Compound & Symmetry & Case & measured & Theory & Remark & Highest Γ-point phonon frequency [cm-1] \\
\hline
corundum-type Ga$_{2}$O$_{3}$ & - & (0001) plane strained biaxially by -2.4% & Ga2O3 (corundum, R-3c): highest zone-centre phonon 686.7 cm⁻¹ (film, Raman scattering) & GGA-PBEsol & without LO-TO splitting & 705 \\
CoCu & P$\bar{6}$m2 & - & - & MACE-MPA-0 (machine-learned potential) & without LO-TO splitting & 245 \\
ordered Ga$_{0.5}$Al$_{0.5}$Sb & R3m & under biaxial strain of +1.5% in the (0001) plane, other dimensions fixed & - & GGA-PBE & without LO-TO splitting & 300 \\
ordered Cs$_{1.5}$Rb$_{0.5}$LiInI$_{6}$ & R3m & - & - & PET-MAD-S 1.6 (machine-learned potential) & without LO-TO splitting & 248 \\
Ba$_{3}$PBi & P$\bar{6}$m2 & - & - & PET-OMat-S (machine-learned potential) & without LO-TO splitting & 201 \\
wurtzite InP & P6$_{3}$mc & - & InP (zinc blende, F-43m): highest zone-centre phonon 305 cm⁻¹ (single crystal, 300 K, Raman scattering) & GFN1-xTB (tight binding) & without LO-TO splitting & 336 \\
WC-type VN & P-6m2 & +2% uniaxial strain along [1-100] & - & GGA-PBEsol & without LO-TO splitting & 602 \\
Pb2SnTiO6 & Pmm2 & - & - & SevenNet-0 (machine-learned potential) & without LO-TO splitting & 682 \\
KNaAl2Te4 & I422 & +3% uniaxial strain along [001], other dimensions held & - & GGA-PBEsol & without LO-TO splitting & 326 \\
ordered WS$_{1.5}$Se$_{0.5}$ & Pmm2 & uniaxially strained by +2% along [001], zero transverse strain & - & PBE+D3(BJ) & without LO-TO splitting & 424 \\
Al$_{2}$O$_{3}$ & R3m & - & Al2O3 (corundum, R-3c): highest zone-centre phonon 751 cm⁻¹ (ceramic, Raman backscattering) & SevenNet-l3i5 (machine-learned potential) & without LO-TO splitting & 814 \\
Y$_{2}$GaPb$_{2}$As & Amm2 & - & - & PET-MAD-S 1.6 (machine-learned potential) & without LO-TO splitting & 175 \\
Cd$_{2}$PbSnS$_{4}$ & Cmmm & - & - & PET-OMAD-S (machine-learned potential) & without LO-TO splitting & 250 \\
YScAlN3 & P3m1 & +2.4% uniaxial strain along [1-100], other dimensions held & - & LDA & without LO-TO splitting & 655 \\
ordered Mg$_{0.5}$Zn$_{0.5}$Se & R3m & - & - & GGA-PBE & without LO-TO splitting & 283 \\
Pb$_{2}$OS & P$\bar{4}$m2 & - & - & rev-vdW-DF2 & without LO-TO splitting & 236 \\